Calculated properties

WMoSe4 (Pmmn), -4.5% uniaxial strain along [001] by PBE0 => computed lowest direct bandgap 2.224 eV [measured: unstrained WMoSe4 (alloy, P63/mmc): smallest direct gap 1.56 eV (optical absorption at room temperature)]
ordered Sn0.125Si0.875 (P3m1, #156) by DFT-PBE => DOS near EF (about ±0.2 eV) 0.090 states/eV per atom